According to r²SCAN, from the Fermi surface, rock-salt ZrN in Fm-3m has a mean plasma frequency of 8.93 eV. Measurements on ZrN (Fm-3m) find a plasma energy of 7.66 eV (film, 295 K, Drude-Lorentz fit to published optical spectra).

According to r2SCAN, Sc4BSe3 in R-3m has a shear modulus of 47 GPa and an elastic modulus (E) of 117 GPa.

At the BEEF-vdW, on RPBE's structures level, the (510) surface of Fe7Ga3 in C2/m (remark: relaxed again to a b axis 9% longer than its try's) shows an energy of adsorption E_ad of oxygen at the BEEF-vdW level of -0.46 eV.

According to r2SCAN, AlBe15Si16As32 in I-4 has a formation enthalpy of -0.28 eV per atom.

At the an optimally tuned hybrid with spin-orbit coupling level, ZnLaCsTe3 in Cmcm shows a calculated VBM–CBM gap of 2.57 eV. In the lab, it shows a band gap of 2.12 eV (orthorhombic, approximate).

According to r2SCAN, the Cu9Mg2Dy (10-10) surface in P63/mmc has a γ_surf of 1.41 J/m².

According to r²SCAN+rVV10, CdRb4P2 in R-3m has a K_0 of 17 GPa.

At the HSE06 level, Mg2HgS3 in Fdd2 shows a calculated minimum direct band gap of 2.75 eV and a calculated SOC-corrected band gap of 2.74 eV.

According to r²SCAN0, Ba24Sr11CrO36 in Pm has a formation enthalpy of -2.76 eV per atom.

At the r2SCAN level, CaZn7Sn8As16 in I-4 shows a formation enthalpy of -0.28 eV per atom.

According to HSE06, In15TcSe16S8 in P1 has a calculated VBM–CBM gap of 1.69 eV.

At the HSE06 level, Ta8ScLa7O8N16 in P1 shows a volume of 13.1 Å³ per atom.